DFT results

- HfSiC2 (R3m, no. 160): PET-OMat-S (machine-learned potential) (remark: without LO-TO splitting) highest-frequency Γ mode without LO–TO splitting 762 cm^-1
- PdMg (P4/mmm, no. 123): PET-OMAD-S (machine-learned potential) (remark: without LO-TO splitting) highest-frequency Γ mode without LO–TO splitting 253 cm^-1
- MnCo2Ge (Fm-3m, no. 225): AM05 (remark: without LO-TO splitting) highest-frequency Γ mode without LO–TO splitting 277 cm^-1
- Ag2TaNbO6 (Amm2, no. 38): SevenNet-0 (machine-learned potential) (remark: without LO-TO splitting) highest-frequency Γ mode without LO–TO splitting 865 cm^-1
- Co7Cu (C2/m, no. 12): MEAM (force field) (remark: without LO-TO splitting) highest-frequency Γ mode without LO–TO splitting 259 cm^-1
- tungstenite (tungsten disulphide) (P63/mmc, no. 194): DFT-LDA (remark: without LO-TO splitting) highest-frequency Γ mode without LO–TO splitting 443 cm^-1 [experimental value: highest zone-centre phonon = 438 cm⁻¹ (at 300 K, by infrared reflectance, on a pressed pellet)]
- VTiCN (P4/mmm, no. 123): DFT-LDA (remark: without LO-TO splitting) highest-frequency Γ mode without LO–TO splitting 662 cm^-1
- BiSbTe2 (P3m1, no. 156), (0001) plane strained biaxially by -2.4%: MACE-MPA-0+D3(BJ) (machine-learned potential) (remark: without LO-TO splitting) highest-frequency Γ mode without LO–TO splitting 174 cm^-1